NiAs-type ScTe by DFT-PBEsol => average DOS within approximately ±0.2 eV of the Fermi level 0.767 states/eV per atom, mean Fermi velocity ⟨v_F⟩ 3.446 10⁵ m/s, polarization-averaged intraband plasma energy 3.219 eV, basal-plane Drude plasma energy ħω_p 2.924 eV, intraband plasma energy for polarisation parallel to the c axis 3.740 eV, directionally averaged resistivity–mean free path product 17.52 10⁻¹⁶ Ω m²
CdZn₄Se₂Te₃ (#160) by DFT-HSE06 => formation energy per atom -0.69 eV/atom
SrAl₂O₄ (#62), at p = 5 GPa by SevenNet-0 (machine-learned potential) => volume per atom 10.2 Å³/atom [measured: SrAl2O4 (P21) at ambient pressure: volume = 13.71 Å³/atom (diffraction)]
Ir₄Ni (#166), -3% (0001) biaxial strain, out-of-plane dimension fixed by DFT-r2SCAN => average DOS within approximately ±0.2 eV of the Fermi level 1.030 states/eV per atom, E_strain 73.59 meV per atom, mean in-plane stress (negative in compression) -31.64 GPa
MgSc₂Sn (#123) by PET-OMat-S (machine-learned potential) => min. optical phonon freq. at Γ (imag. as negative) 136.5 1/cm
Ga₂TeSSe (#9) by DFT-r2SCAN => min. optical phonon freq. at Γ (imag. as negative) 50.20 1/cm, average ε_∞ 5.913, isotropically averaged refractive index n(λ → ∞) 2.432
Hf₂TaMoC₄ (#139) by PET-OMat-S (machine-learned potential) => volume per atom 11.6 Å³/atom
Ti2Pd2GeSi (R3m), +2.4% biaxial strain in the (0001) plane, other dimensions held by DFT-HSE06 => theoretical bandgap 0.87 eV
CaPtGeSi2 (Fmm2) by HISS => volume per atom 18.1 Å³/atom
L12 TiCo3 (Pm-3m) by DFT-PBEsol => average DOS within approximately ±0.2 eV of the Fermi level 1.331 states/eV per atom, mean Fermi velocity ⟨v_F⟩ 2.302 10⁵ m/s, spin polarization near the Fermi level -42.51 %, largest local magnetic moment (spin contribution) 0.948 μB
MgHfIrAl (F-43m) by DFT (LDA) => theoretical minimum direct band gap 1.380 eV
Ti2Ta2C3 (C2/m) by optB86b-vdW (remark: doubtful: it includes the strain energy of another functional's geometry) => formation energy per atom -0.85 eV/atom
Cs₃Li₃P₂ (#166), same cell size and shape as Cs₃Li₃As₂ by WC => min. optical phonon freq. at Γ (imag. as negative) 36.34 1/cm
RbAlGeBr6 (P312) by PET-OMat-S (machine-learned potential) => B_0 14 GPa
Sn₃ZnO₄ (#38), (001) in-plane biaxial strain of -2% by r2SCAN+D3(BJ) => E_strain 8.249 meV per atom, mean in-plane stress (negative in compression) -3.987 GPa
Sc₅P₄As (#71) by DFT-PBEsol => average DOS within approximately ±0.4 eV of the Fermi level 0.151 states/eV per atom, modulus of rigidity (Hill average) 64.44 GPa, modulus of elasticity (Hill average) 159.6 GPa, highest zone-center phonon frequency of the computed cell 337.5 1/cm, VRH Poisson's ratio 0.238, v_L (polycrystal) 7.009 km/s
Hg₃GeO₄ (#1) by SevenNet-l3i5+D3(BJ) (machine-learned potential) => min. optical phonon freq. at Γ (imag. as negative) 38.58 1/cm
SnSiC₃ (#166), same cell size and shape as GeSiC₃ by r2SCAN+rVV10 => avg. NN distance r_NN 1.708 Å, avg. NN distance at the Sn site (4 neighbors) 2.013 Å
Ba₃MgGe₂ (#224) by DFT-r2SCAN => formation energy per atom -0.38 eV/atom
HfVPtS₆ (#156), same cell size and shape as HfNbPtS₆ by DFT-HSE06 => magnetization M 0.11 μB per atom
MgVO₃ (#63), -3% axial strain in the [001] direction by SCAN+rVV10 => magnetization M 0.20 μB per atom
RaMgPH (P3m1), -1% biaxial strain in the (0001) plane by PET-MAD-S 1.6+D3(BJ) (machine-learned potential) => E_strain 1.111 meV per atom, mean in-plane stress (negative in compression) -0.779 GPa
Mg₃Zn₂S₅ (#12) by GW (G0W0@r2SCAN) => theoretical bandgap 2.53 eV
LaMn₂Ga₂ (#139) by DFT-HSE06 (remark: not the ground state) => average DOS within approximately ±0.2 eV of the Fermi level 0.511 states/eV per atom, spin polarization near the Fermi level -17.77 %, modulus of rigidity (Hill average) 44.93 GPa, modulus of elasticity (Hill average) 110.0 GPa, C11 120.8 GPa, C12 31.53 GPa